Calculated properties

GeS, atomically thin sheet, under an in-plane biaxial strain of -0.75% | GGA-PBE | calculated band gap: 1.67 eV
Cd₄HgTe₆Zn (Pm) | HSE06@PBE | calculated band gap: 1.14 eV
ordered PbZr₀.₅Ti₀.₅O₃ (P4/mmm), 4.5 GPa | LAK | calculated band gap: 2.20 eV
Al₃Pd₂ (P3̄m1), in the Al₃Ni₂ lattice | WC | calculated band gap: 0.00 eV
Al₆GaP₇ (Cm), (010) plane strained biaxially by -3% | r²SCAN | calculated band gap: 1.39 eV
SnTa₂Zn (Pmmm), (001) plane strained biaxially by +1.6% | LDA | calculated band gap: 0.00 eV
Bi₂O₃ (Fd3̄m) | rev-vdW-DF2 | calculated band gap: 2.37 eV [observed: Bi2O3 (phase not stated): band gap 2.8 eV (n-type)]
ordered Bi₂S₁.₅Te₁.₅ (Immm) | rSCAN | calculated band gap: 0.00 eV [observed: Bi2S1.5Te1.5 (alloy, R-3m): band gap 0.2 eV (ARPES at 10-80 K)]
InGaSSe (P-6m2) | HSE06 | calculated band gap: 1.62 eV
HfSe₄Ta, atomically thin sheet | WC | calculated band gap: 0.00 eV
Al₄MnPt (I422), in the MnCuAl₄ lattice | optB88-vdW | calculated band gap: 0.00 eV
NiSnZr (P6̄2m) | GGA-PBEsol | calculated band gap: 0.00 eV [observed: NiSnZr (half-Heusler, F-43m): band gap 0.45 eV (single crystal, optical reflectivity with Kramers-Kronig analysis)]
SSeW (P3̄m1) | LDA | calculated band gap: 0.67 eV [observed: SSeW (P3m1): optical gap 1.9 eV (film, 1 layer, 0 K, photoluminescence)]
AsBiSe₂Te (R3m) | r2SCAN+D3(BJ) | calculated band gap: 0.54 eV
LiInSn2O6 (Pmm2) | r²SCAN | calculated band gap: 1.45 eV
Cu₃NbSSe₃ (R3m), (112̄0) plane strained biaxially by +1% | GGA-PBE | calculated band gap: 1.38 eV
C₃Hf₂NZr₂ (R3̄m), (0001) plane strained biaxially by +1.2% | r²SCAN | calculated band gap: 0.00 eV
In4Ga4SSe7 (P3m1), +0.75% biaxial strain in the (0001) plane | HSE06@PBE | calculated band gap: 1.04 eV
ordered Sn₀.₅Si₀.₅O₂ (P6̄m2) | HSE06@PBE | calculated band gap: 4.76 eV
zincblende Si₀.₅Ge₀.₅ (F4̄3m), +3.38% [110]/[001] shear strain | GW (G₀W₀@PBE) | calculated band gap: 0.80 eV [observed: Si0.5Ge0.5 (alloy, amorphous): optical gap 1.43 eV (film, hydrogenated a-Si,Ge:H, about 50 at.% Ge, magnetron sputtered, Tauc plot)]
Al₅As₇Ga₂ (C2), ordered C2 structure with 48% unlike-atom pairs | GGA-PBE | calculated band gap: 1.56 eV
Al₂Ga₄N₃P₃ (Cm) | GGA-PBE | calculated band gap: 0.00 eV
Fe₂IrOsTa₄ (R3̄m), uniaxially strained by -3.6% along [0001] | PW91 | calculated band gap: 0.00 eV
BaN₂ (C2/c), uniaxially strained by -3.6% along [100] | PBE+D3 | calculated band gap: 0.00 eV